Computed values

## Li₈WO₆ (R3̄)
GGA-PBE results
remark: doubtful
electronic density of states near the Fermi level (within about 0.4 eV): 0.451 states/eV per atom

## L1₀-ordered AuAg
MACE-MPA-0 (machine-learned potential) results
cell volume per atom: 18 Å³ per atom

## NaSnN (P6₃mc), -3% axial strain in the [0001] direction
GGA-PBEsol results
average Poisson strain: 0.278 %

## BaSrTi₂O₆ (P4/mmm), -1.5% axial strain in the [001] direction
rigid-ion Morse (force field) results
strain energy per atom: 1.386 meV per atom
tension-positive uniaxial stress: -2.391 GPa

## ordered MoS₁.₅Se₀.₅ (P3m1), +1.5% (0001) biaxial strain
GFN1-xTB (tight binding) results
remark: doubtful: it relaxed to a cell whose proportions differ from the given one's by over 8%
calculated E_gap: 0.6 eV
lab value: MoS1.5Se0.5 (alloy, P63/mmc): optical gap 1.79 eV (1 layer, photoluminescence)

## Ru₃Rh (Pm3̄m), +3% (110) biaxial strain
optB86b-vdW results
electronic density of states near the Fermi level (within about 0.2 eV): 1.080 states/eV per atom
average Fermi velocity: 5.619 10⁵ m/s
strain energy per atom: 47.55 meV per atom
mean biaxial stress (tension positive): 17.92 GPa

## Y₃CF₅ (P6̄2m), under 4 GPa
r2SCAN meta-GGA results
remark: doubtful
electron band mass: 0.47 m_e

## ordered MnSe₀.₅Te₀.₅ (P6̄m2)
HSE06 hybrid DFT results
largest atomic spin magnetic moment: 4.291 μ_B

## baddeleyite-type TiO₂
r2SCAN meta-GGA results
ΔH_f: -3.3 eV per atom
lab value: TiO2 (phase not stated): formation enthalpy -938.7 kJ/mol (298 K)

## Sn₂CuO₃ (Cmm2)
DFT-LDA results
ΔH_f: -1.2 eV per atom

## ordered PtS₀.₅Te₀.₅, two-dimensional (2D) nanosheet, uniaxial ε = +0.5% along the shortest lattice translation
WC results
electronic density of states near the Fermi level (within about 0.2 eV): 0.557 states/eV per atom

## rock-salt TiN, +0.8% (111) biaxial strain
MEAM (force field) results
strain energy per atom: 2.315 meV per atom
mean biaxial stress (tension positive): 4.784 GPa

## Pt2SbAs (P-6m2), -1% biaxial strain in the (0001) plane
GGA-PBE results
remark: doubtful: the average over energy may be far from the value at the Fermi level itself, and can even change the other way
electronic density of states near the Fermi level (within about 0.2 eV): 0.498 states/eV per atom

## Cd₃S₂Se (P3m1), -1% (0001) biaxial strain
PET-MAD-S 1.6+D3(BJ) (machine-learned potential) results
lowest ω_opt(Γ) (< 0 if imaginary): 29.92 1/cm

## Sn₃P₄ (P6₃/m)
GGA-PBE results
lowest ω_opt(Γ) (< 0 if imaginary): -145.8 1/cm

## GeTiO₄ (F4̄3m)
GGA-PBEsol results
remark: doubtful
direction-averaged hole mass m_h (harmonic mean): 2.266 m_e

## InGa₃Se₃S (P3m1), -2% (0001) biaxial strain
PET-OMat-S+D3(BJ) (machine-learned potential) results
lowest ω_opt(Γ) (< 0 if imaginary): 19.14 1/cm

## beta-quartz SiO₂, uniaxial strain ∥ [0001]: +3%, transverse dimensions constant
Tersoff (force field) results
strain energy per atom: 6.435 meV per atom
tension-positive uniaxial stress: 4.783 GPa

## Mg₃Zn₂S₃Se₂ (Cm)
PET-OMat-S (machine-learned potential) results
remark: without LO-TO splitting
maximum zone-center phonon frequency (no LO-TO splitting): 345 1/cm

## Hf₃ZrCAs₃ (Amm2)
PET-OMAD-S (machine-learned potential) results
remark: without LO-TO splitting
maximum zone-center phonon frequency (no LO-TO splitting): 493 1/cm

## ordered Ta₀.₄Nb₀.₆P (C2/m)
r2SCAN meta-GGA results
calculated E_gap: 0.0 eV

## Pb₂HfTiO₆ (P4mm)
GGA-PBEsol results
cell volume per atom: 13 Å³ per atom

## ordered WSe₁.₅Te₀.₅ (P3m1), +1.2% axial strain in the [11̄00] direction
rev-vdW-DF2 results
cell volume per atom: 22 Å³ per atom

## HfSn₃Se₈ (P3̄m1), (0001) plane strained biaxially by -3.6%, remaining dimensions unchanged
PET-OMat-S+D3(BJ) (machine-learned potential) results
strain energy per atom: 30.83 meV per atom
mean biaxial stress (tension positive): -5.733 GPa

## Mn₃FeAs₄ (Pm)
SevenNet-l3i5 (machine-learned potential) results
lowest ω_opt(Γ) (< 0 if imaginary): 107.1 1/cm

## WGe2 (I4/mmm), -0.75% uniaxial strain along [001]
r2SCAN meta-GGA results
electronic density of states near the Fermi level (within about 0.2 eV): 0.199 states/eV per atom
average Fermi velocity: 4.737 10⁵ m/s

## CsCdAs₃O₆ (R3)
GGA-PBEsol results
electron band mass: 0.89 m_e

## In2GaP2As (P3m1), +2% biaxial strain in the (10-10) plane
GFN1-xTB (tight binding) results
cell volume per atom: 26 Å³ per atom

## SnGeRhVTe6, sheet
r2SCAN meta-GGA results
remark: doubtful: it includes the strain energy of another functional's geometry
ΔH_f: -0.3 eV per atom

## Ag₂Sb (P4/nmm)
r2SCAN+rVV10 results
electronic density of states near the Fermi level (within about 0.2 eV): 0.340 states/eV per atom

## HfZr₂TiO₈ (Cmmm), -2% (001) biaxial strain
GGA-PBE results
low-frequency dielectric constant: 79

## CuO (P6₃/mmc), +1% (0001) biaxial strain
PBE+D3(BJ) results
strain along the (0001) plane normal: -1.432 %